First-principles data

According to r²SCAN+rVV10, Tl2YNpCl8 (space group P2/m) has a volume of 32.0 Å³ per atom.
At the DFT-r2SCAN level, AgScSnSeS2 (space group Cmcm) shows a volume of 23.3 Å³ per atom.
According to DFT-r2SCAN, orthorhombic Os2Ge3 (space group Pbcn) has a volume of 15.4 Å³ per atom. When it is measured, the volume is 14.96 Å³/atom (diffraction).
According to r²SCAN+U, monoclinic Ca2MgPuO6 (space group P2_1/c) has a volume of 12.6 Å³ per atom.